DFT results

At the r²SCAN level, cubic CNiSn (F4̄3m, #216) shows an atomic volume of 14.1 Å3/atom. At the PET-OMat-S (machine-learned potential) level, InGaAlN3 (P3m1) shows an atomic volume of 12.7 Å3/atom. At the PBE level, tetragonal MgO₂Zn (P4/mmm, #123) (uniaxial [100] strain of -1%) shows an atomic volume of 10.0 Å3/atom. According to PBEsol, orthorhombic Al₂AsGaSb₂ (Imm2, #44) (at 4.5 gigapascals) has an atomic volume of 25.2 Å3/atom. According to PET-OMAD-S (machine-learned potential), monoclinic PbSi₇ (Cm, #8) has an atomic volume of 22.0 Å3/atom. At the PBEsol level, monoclinic Hf₂N₅Ti₂V (C2/m, #12) (biaxial ε∥ = +2%, (001) plane) shows an atomic volume of 10.4 Å3/atom. At the MACE-MPA-0 (machine-learned potential) level, hexagonal close-packed Ti shows an atomic volume of 17.3 Å3/atom. Experimentally, it has a volume of 17.66 Å³/atom (diffraction). According to PBEsol, trigonal Cl₂CsRb (P3̄m1, #164) (biaxial ε∥ = +1%, (0001) plane) has an atomic volume of 38.4 Å3/atom. At the SevenNet-0 (machine-learned potential) level, trigonal In₂PSb (P3m1, #156) (at 4 gigapascals) shows an atomic volume of 28.9 Å3/atom. According to AM05, cubic B₆Ca (Pm3̄m, #221) (uniaxial [001] strain of -0.75%) has an atomic volume of 9.9 Å3/atom. In experiments on unstrained B6Ca (Pm-3m), the volume is 10.21 Å³/atom (diffraction). At the PET-OMat-S (machine-learned potential) level, trigonal Mo₃N₄Zr (P3̄m1, #164) (at 9 gigapascals) shows an atomic volume of 10.3 Å3/atom. At the LAK level, cubic Au₂LiMn (Fm3̄m, #225) (at 2 gigapascals) shows an atomic volume of 16.6 Å3/atom. At the optB88-vdW level, orthorhombic BiNbTe₄ (Imma, #74) (biaxial ε∥ = +0.5%, (010) plane) shows an atomic volume of 35.3 Å3/atom. At the LDA level, tetragonal CoMn₃Ni₈ (P4/mmm, #123) shows an atomic volume of 10.3 Å3/atom. At the r²SCAN level, TiTaC2 (P4/mmm) shows an atomic volume of 10.7 Å3/atom. At the PBEsol level, monoclinic N₆Nb₄TiZr (C2, #5) shows an atomic volume of 10.5 Å3/atom. According to PBE, InPbSi (P63/mmc) has an atomic volume of 25.2 Å3/atom. According to PET-OMat-S (machine-learned potential), tetragonal NiPtSi₂ (P4mm, #99) (uniaxial [100] strain of +1%) has an atomic volume of 13.3 Å3/atom. At the PBE+D3(BJ) level, monoclinic S₄VW (Cm, #8) shows an atomic volume of 16.7 Å3/atom. According to PBE+D3(BJ), In2SeS (P3m1) (at 1.5 GPa) has an atomic volume of 26.5 Å3/atom. According to PBE, rhombohedral Hg₂SeTe (R3m, #160) has an atomic volume of 34.2 Å3/atom. At the LDA level, θ-Al₂O₃ (uniaxial [010] strain of +0.8%) shows an atomic volume of 9.3 Å3/atom. Experimentally, unstrained Al2O3 (C2/m) has a volume of 9.37 Å³/atom (diffraction). At the PBE level, tetragonal CdHg₄Se₅ (I4̄m2, #119) shows an atomic volume of 30.6 Å3/atom. According to MACE-MPA-0 (machine-learned potential), monoclinic MoSi₂Ti (P2₁/m, #11) (uniaxial [001] strain of -3.6%) (remark: doubtful: it relaxed to a cell whose proportions differ from the given one's by over 8%) has an atomic volume of 14.3 Å3/atom.